Computed values

hexagonal MoN₂ (molybdenum dinitride) in P6₃/mmc, uniaxially strained by -2.4% along [112̄0] by r2SCAN+rVV10 -> calculated minimum vertical band gap 1.446 eV
ScNbO4 in C2/m by HISS -> calculated minimum vertical band gap 6.134 eV; vs measured: ScNbO4 (monoclinic wolframite-type, P2/c): band gap 4.8 eV (powder, UV-vis diffuse reflectance)
trigonal SnPb₂STe₂ in P3m1 by PBEsol -> calculated minimum vertical band gap 0.218 eV
rhombohedral ordered Mg₀.₂₅Cd₀.₂₅Zn₀.₅S in R3m, uniaxially strained by -3.6% along [112̄0] by mBJ -> calculated minimum vertical band gap 3.039 eV
orthorhombic LiSiNO in Pmmn by HSE06 -> calculated minimum vertical band gap 5.606 eV
orthorhombic Y₂S₂Se in Immm, [010]–[100] shear strain: +2.25% by GW (G₀W₀@PBEsol) -> calculated minimum vertical band gap 3.286 eV
tetragonal PbAgSeF in P4/nmm by RS-DDH -> calculated minimum vertical band gap 2.304 eV
Al6As5Sb in C222, at 2 GPa by LDA -> calculated minimum vertical band gap 1.080 eV
orthorhombic ScPO₄ (scandium phosphate) in Cmmm by HSE06 -> calculated minimum vertical band gap 3.040 eV
hexagonal potassium yttrium sulfide (KYS₂) in P6₃/mmc, keeping the RbYS₂ lattice by LDA -> calculated minimum vertical band gap 2.868 eV
rhombohedral ordered In₀.₇₅Ga₀.₂₅Te₀.₅Se₀.₅ in R3m by PBE0+SOC -> calculated minimum vertical band gap 0.939 eV
monoclinic ordered RbNa₀.₅Li₀.₅ZnO₂ in Cm by HSE06 -> calculated minimum vertical band gap 3.309 eV
SrTiCl6 in R-3m by PBEsol -> calculated minimum vertical band gap 2.218 eV
hexagonal boron nitride by HSE06 -> calculated minimum vertical band gap 5.981 eV; vs measured: BN (hexagonal (h-BN), P63/mmc): smallest direct gap 6.45 eV (film, doped, 300 K, photocurrent excitation spectroscopy)
tetragonal Fr₂SbIBr₄ in I4mm by r²SCAN -> calculated minimum vertical band gap 2.926 eV
monoclinic Ga₂Cs₂As₂O in C2/m, [100]–[010] shear strain: +6.75% by HSE06 -> calculated minimum vertical band gap 1.706 eV, strain energy Es 8.931 meV/atom, stress in shear 1.564 GPa
rhombohedral PtN₂O₂ in R3̄m, +4.5% equibiaxial strain in (0001) by PBEsol0 -> calculated minimum vertical band gap 4.126 eV
tetragonal scandium indium nitride (ScIn₅N₆) in P4̄m2 by PBEsol (remark: doubtful: the gap is so narrow that the bands may be crossed or inverted) -> calculated minimum vertical band gap 0.174 eV
monoclinic CdPb₂O₂I₂ in C2/m by GW (G₀W₀@r2SCAN) -> calculated minimum vertical band gap 3.238 eV
CsLiCu2Br4 in I222, +0.5% uniaxial strain along [100] by HSE06 -> calculated minimum vertical band gap 4.288 eV
MgCdZn2Te4 in R3m by HSE06 -> calculated minimum vertical band gap 1.859 eV
orthorhombic ordered Ga₀.₂Al₀.₈P in Imm2 by DD-r2SCANH -> calculated minimum vertical band gap 2.602 eV
monoclinic BaLiBO₃ in C2/m by HSE06 -> calculated minimum vertical band gap 5.809 eV, orientationally averaged effective hole mass (harmonic average) 3.118 mₑ
rhombohedral germanium telluride by LDA -> calculated minimum vertical band gap 0.536 eV
tetragonal ordered In₀.₄Al₀.₆P in I4̄m2 by SCAN -> calculated minimum vertical band gap 1.744 eV
monoclinic SrGeV₂O₈ in C2/m by DSH -> calculated minimum vertical band gap 6.795 eV
tetragonal RbK₂OBr in P4/mmm by DD-RSH-CAM -> calculated minimum vertical band gap 3.462 eV
tetragonal ordered Cd₀.₈Hg₀.₂Se₀.₂Te₀.₈ in I4̄, [110] axis strained by +2.4%, remaining dimensions unchanged by HSE06 -> calculated minimum vertical band gap 1.031 eV, strain energy Es 3.676 meV/atom, stress along the uniaxial loading direction (positive for tension) 1.426 GPa
CaIn2SnO6 in R3, at 6 GPa by r²SCAN -> calculated minimum vertical band gap 2.723 eV
rhombohedral ordered Cd₀.₅Hg₀.₂₅Zn₀.₂₅S in R3m, uniaxially strained by +3% along [11̄00] by GW (G₀W₀@r2SCAN) -> calculated minimum vertical band gap 1.405 eV
Si in P21/m by HSE12s -> calculated minimum vertical band gap 0.754 eV; vs measured: Si (Fd-3m): smallest direct gap 3.35 eV (298 K, unstrained, E0' transition at zone centre)
monoclinic GaAl₃As₂BiSb in Cm by HSE06 -> calculated minimum vertical band gap 0.663 eV